compound  symmetry  system  functional  remark  result  experiment
orthorhombic strontium zinc oxide  Pnma, no. 62  -  r2SCAN meta-GGA  -  lattice constant a 5.819 Å; unit-cell edge length b 3.336 Å; lattice constant c 11.33 Å; calculated density 5.586 g/cm³; mean NN distance 2.110 Å  a = 5.84, b = 3.35, c = 11.37 Å (diffraction, on the paper's own axes)
trigonal PbZnSe2  P3m1, no. 156  -  rev-vdW-DF2  doubtful  CBM effective mass 0.41 mₑ  -
cubic cobalt monosilicide  P2_13, no. 198  in the RhSi lattice  HSEsol  -  calculated energy band gap 0.00 eV  -
trigonal TaZrP2  P3m1, no. 156  under 6 GPa pressure  DFT (PBE)  -  average volume per atom 20.5 Å³/atom  -
rhombohedral CuMgSe2  R3m, no. 160  uniaxial [0001] strain of +2%, laterally clamped  DFT (PBEsol)  -  calculated energy band gap 0.00 eV  -
trigonal ordered Ga0.5Al0.5N  P3m1, no. 156  -2.4% (10-10) biaxial strain, out-of-plane dimension fixed  DFT (PBE)  -  strain-induced change in total energy 18.75 meV/atom; average of the two in-plane principal stresses (tension taken as positive) -11.69 GPa  -
orthorhombic hydrogen  Cmmm, no. 65  sheared by +1.5% between the [010] and [100] axes  DFT-LDA  doubtful: this method may have relaxed the cell to another structure than the given one  CBM effective mass 0.46 mₑ  -
tetragonal tungsten phosphide  I4_1md, no. 109  -  DFT (PBEsol)  -  D(E) averaged from about 0.2 eV below to about 0.2 eV above EF 0.547 states/eV per atom; avg. Fermi velocity vF 4.658 10⁵ m/s  -
orthorhombic Hf2ZrGeO8  Amm2, no. 38  -  DFT (PBEsol)  -  ΔHf -2.96 eV/atom  -
layered hexagonal aluminum nitride  -  input structure in space group P63/mmc  DFT (PBEsol)  -  GH 121.7 GPa; Young's modulus E in the Hill approximation 305.4 GPa; relative energy vs. the sphalerite-type polymorph 70.45 meV/atom; Voigt-Reuss-Hill Poisson ratio ν_VRH 0.255; isotropic aggregate VP 10.35 km/s  AlN (P63mc): shear modulus = 130 GPa (polycrystal, ultrasonic), Poisson's ratio = 0.25 (ceramic, hot-pressed), longitudinal speed of sound = 11 km/s; AlN (hexagonal, P63mc): Young's modulus = 310 GPa
Sr2ZrSnO6  P4/m  +1% biaxial strain in the (001) plane  AM05  -  CBM effective mass 0.44 mₑ  -
HfTiS2Se2  -  sheet  PBEsol+SOC  -  D(E) averaged from about 0.2 eV below to about 0.2 eV above EF 0.107 states/eV per atom  -
rhombohedral Pb2LaIrO6  R-3, no. 148  -  MACE-MPA-0 (machine-learned potential)  -  ΔHf -1.71 eV/atom  -
orthorhombic Zr4Cu4HgGe  Cmmm, no. 65  -  DFT (PBEsol)  -  average volume per atom 16.7 Å³/atom  -
D022 MoAl3  -  uniaxially strained by +1.6% along [110]  DFT (PBEsol)  -  D(E) averaged from about 0.2 eV below to about 0.2 eV above EF 0.794 states/eV per atom; avg. Fermi velocity vF 2.885 10⁵ m/s; strain-induced change in total energy 3.317 meV/atom; uniaxial normal stress (compression negative) 4.321 GPa  -
trigonal AlB3N2As2  P3m1, no. 156  -  rev-vdW-DF2  -  ΔHf -0.13 eV/atom  -
trigonal FeCoNi  P3m1, no. 156  biaxially strained by +1.5% in the (0001) plane  r2SCAN meta-GGA  -  magnetic moment per atom 1.79 μB per atom  unstrained Fe0.333Co0.333Ni0.333 (alloy, Fm-3m): saturation moment per atom = 1.702 μB (5 K, SQUID magnetometry)
SnSi5C6  R3  -1.5% uniaxial strain along [1-100]  PET-OMat-S (machine-learned potential)  -  average volume per atom 11.2 Å³/atom  -
hexagonal CuNi  P-6m2, no. 187  -  DFT (PBEsol)  doubtful  D(E) averaged from about 0.2 eV below to about 0.2 eV above EF 0.897 states/eV per atom; spin polarization around the Fermi energy -15.78 %; maximum spin magnetic moment on a single atom 0.114 μ_B  -
CdPbS2  R3m  on the lattice of CdHgS2  DFT (PBE)  -  mean NN distance 2.531 Å; avg. NN distance at the Pb site (4 neighbors) 2.720 Å  -
rhombohedral Lu2SbBi  R-3m, no. 166  -  SCAN  -  D(E) averaged from about 0.2 eV below to about 0.2 eV above EF 0.140 states/eV per atom  -
hexagonal CaY6Li  P-6m2, no. 187  -  r2SCAN meta-GGA  -  average volume per atom 32.9 Å³/atom  -
trigonal ordered GaTe0.25Se0.625S0.125  P3m1, no. 156  uniaxially strained by -1.5% along [11-20]  PBE+D3(BJ)  -  strain-induced change in total energy 1.592 meV/atom; uniaxial normal stress (compression negative) -1.265 GPa  -
monoclinic BiSbSe3  Cc, no. 9  biaxially strained by +2% in the (100) plane  DFT (PBE)  -  CBM effective mass 0.25 mₑ  -
tetragonal ordered Cd0.5Zn0.5S  P-4m2, no. 115  +2.25% (001) biaxial strain, out-of-plane dimension fixed  MACE-MPA-0 (machine-learned potential)  -  strain-induced change in total energy 8.520 meV/atom; average of the two in-plane principal stresses (tension taken as positive) 2.483 GPa  -
orthorhombic zirconium silicate  Cmmm, no. 65  -  GW (G0W0 from PBE)  -  calculated lowest direct bandgap 3.179 eV  -
orthorhombic LiZnF3  Pnma, no. 62  -  r2SCAN meta-GGA  -  average volume per atom 10.2 Å³/atom  -
hexagonal ZrNbN2  P-6m2, no. 187  uniaxially strained by +4.5% along [11-20]  r2SCAN meta-GGA  -  lowest optical phonon frequency at Γ (imaginary shown as negative) 133.7 cm^-1  -
orthorhombic ordered Hf0.75Ti0.25O2  Pmm2, no. 25  -  DFT-LDA  -  calculated density 8.577 g/cm³; mean NN distance 1.994 Å; lattice constant a 6.651 Å; unit-cell edge length b 6.661 Å; lattice constant c 6.218 Å  -
matlockite-type BaFCl  P4/nmm  +2.4% biaxial strain in the (001) plane, other dimensions held  DFT (PBE)  -  total (electronic + ionic) dielectric constant 12.5  -
monoclinic ordered PbS0.5Te0.5  C2/m, no. 12  uniaxially strained by +1.5% along [001]  WC  -  calculated lowest direct bandgap 0.521 eV  -
hexagonal ordered Ta0.5Nb0.5C  P-6m2, no. 187  biaxially strained by -0.8% in the (0001) plane  DFT (PBE)  -  lowest optical phonon frequency at Γ (imaginary shown as negative) 203.1 cm^-1  -